Simulation summary

HSE gives a neutral Ga-on-Al antisite (site 2 of 3) in Ba2GaAl4Si3 (space group P-4m2) (30-atom cell) a density of states within about 0.4 eV of the Fermi level of 0.290 states/eV per atom.

GGA-PBEsol predicts that a neutral In antisite on the Sr site in In3Mg5Sr2 (space group P-4m2) (supercell size: 30 atoms) has a density of states within about 0.4 eV of the Fermi level of 0.465 states/eV per atom.

HSE gives an As substitutional on Te in Cd2HgSeTe2 (space group C2) (1/8 substitution) a theoretical widest gap near the Fermi level of 0.695 eV and a theoretical gap between filled and empty levels of 0.000 eV.

GGA-PBEsol gives MgRh5Ti4(1 1 0) surface (space group P4/mmm) (d_slab = 8.8 Å) a density of states within about 0.2 eV of the Fermi level of 0.613 states/eV per atom.

HSE gives Cl substituting for N in V4N2PAs (space group P-6m2) (1 in 8) a substitution energy of 2.0 eV.

MVS predicts that MgPdRhZn (space group F-43m) has a density of states within about 0.2 eV of the Fermi level of 0.225 states/eV per atom and a mean Fermi velocity of 8.121 10⁵ m/s.

GGA-PBEsol gives a neutral Ti monovacancy (site 2 of 5) in C4Ti5V3 (space group Cm) (supercell size: 36 atoms) a density of states within about 0.4 eV of the Fermi level of 0.742 states/eV per atom.

r²SCAN+D3(BJ)-ATM gives VW(1 0 0) surface (space group Cmmm) (d_slab = 13.8 Å) a net moment of 0.3 μB per atom.

GGA-PBEsol predicts that a neutral Cu vacancy (14-fold site) in CaCu6As2 (space group P4/mmm) (36-atom cell, from the pure elements) has a defect formation energy of 1.2 eV.

HSE predicts that a B substitutional on Zn in Po2Rb2Zn (space group Ibam) (1/6 substitution) (remark: doubtful: the moment doesn't fit the electron count, so bands are partly filled on this k-mesh) has a theoretical widest gap near the Fermi level of 1.573 eV, a theoretical gap between filled and empty levels of 0.000 eV, a net spin moment of the cell of 0.500 μB and a largest spin moment on one atom of 0.103 μB.

MS-PBEl gives a neutral Ni antisite on the Cu site (next to 8 Al, 3 Cu and 3 Ni) in Al6CoCu3Ni2 (space group Cmmm) (supercell size: 24 atoms) a density of states within about 0.4 eV of the Fermi level of 0.306 states/eV per atom, a spin polarisation near the Fermi level of -8.38 %, a net spin moment of the cell of 1.846 μB and a largest spin moment on one atom of 0.963 μB.

GGA-PBEsol predicts that Cr substituting for Ge in CaB2GeO6 (space group R-3) (1 in 4) (remark: doubtful) has a theoretical widest gap near the Fermi level of 1.193 eV.

GGA-PBEsol gives In2La3Mg3Pd (space group P-62m) (remark: without LO-TO splitting) a top optical phonon of 255 cm⁻¹.

r²SCAN+rVV10 predicts that 2H-CrS2 has a lattice constant a of 3.035 Å and a lattice constant c of 12.33 Å.

BEEF-vdW gives CaIn2Pt4Y(11-20) surface (space group P-6m2) (d_slab = 11.3 Å) a work function of 4.1 eV.

BEEF-vdW predicts that Pb3Se4Sn(1 0 0) surface (space group I4/mmm) (d_slab = 15.2 Å) has an ionization potential of 4.4 eV.

LDA predicts that Al3Ni2Y (space group P6/mmm) has a density of states within about 0.4 eV of the Fermi level of 0.467 states/eV per atom.

r²SCAN predicts that a neutral Cs monovacancy (next to 1 Br, 3 Cl and 2 H) in BrCl2Cs4H (space group P2/m) (supercell size: 32 atoms) has a net spin moment of the cell of 1 μB and a largest spin moment on one atom of 0.314 μB.

HISS gives Hf3PdRu2 (space group P4/mmm) a density of states within about 0.2 eV of the Fermi level of 0.470 states/eV per atom.

r²SCAN predicts that FNa3Te (space group Pm-3m) has a lattice constant a of 4.660 Å. Measurements on FNa3Te (Pm-3m) find a = 4.703 Å (powder, X-ray diffraction).

r²SCAN+rVV10 predicts that ordered ScZr0.5Ti1.5MnP2 (space group Cm) (remark: doubtful: it includes the strain energy of another functional's geometry) has an energy of mixing from Sc2Zr3Ti3P4 and Sc2Ti3Mn3P4 in the Pmm2 structure of 11.99 meV/atom.

r²SCAN+SOC gives a Pb substitutional on Si (site 2 of 9) in ordered Ge0.5Si4.5C (space group Pmm2) (1/36 substitution) (remark: doubtful: it includes the strain energy of another functional's geometry) a substitution energy of 2.2 eV.

r²SCAN gives a neutral Si monovacancy (next to 1 Mo, 5 Si and 4 W) in ordered W0.5Mo0.5Ge0.5Si1.5 (space group P4/mmm) (supercell size: 48 atoms) a mean outward shift of the defect site's first shell of neighbours of -0.023 Å and a largest shift of a host atom of 0.135 Å.

r²SCAN predicts that a Mg substitutional on Ti in SnTi3 (space group Pm-3m) (1/24 substitution) has a lattice constant a of 4.162 Å, a mean distance from the doped site to its 12 nearest neighbours of 2.978 Å and a change in volume per atom of 0.520 %.

r²SCAN+SOC gives Pb substituting for In (site 1 of 2) in CdIn2SnO6 (space group R3) (1 in 6) (remark: doubtful: it includes the strain energy of another functional's geometry) a substitution energy of 3.0 eV.

HSE predicts that the (110) surface of PtAgCu2 (space group P4/mmm) (3.9 Å film) has a theoretical band gap of 0.0 eV.

LDA predicts that FeLiPtTi(1 1 0) surface (space group F-43m) (d_slab = 8.3 Å) (remark: doubtful: it includes the strain energy of another functional's geometry) has a surface energy of 2.1 J/m².

BLYP gives SrCa3Zn2 (space group P4mm) a density of states within about 0.2 eV of the Fermi level of 0.728 states/eV per atom.

LDA gives Co2Cu5(11-20) surface (space group R-3m) (d_slab = 5.0 Å) a work function of 4.4 eV.

GGA-PBEsol predicts that a neutral Ca vacancy (8-fold site) in Ca3Ga3Si (space group P-1) (28-atom cell) has a density of states within about 0.4 eV of the Fermi level of 0.507 states/eV per atom.

HSE gives Pt3ScTi3Y2 (space group Amm2) a theoretical band gap of 0.0 eV.

AM05 gives ordered Sn0.5Ge0.5Se0.5Te0.5 (space group R3m) (remark: doubtful: it includes the strain energy of another functional's geometry) an energy of formation of -0.3 eV per atom.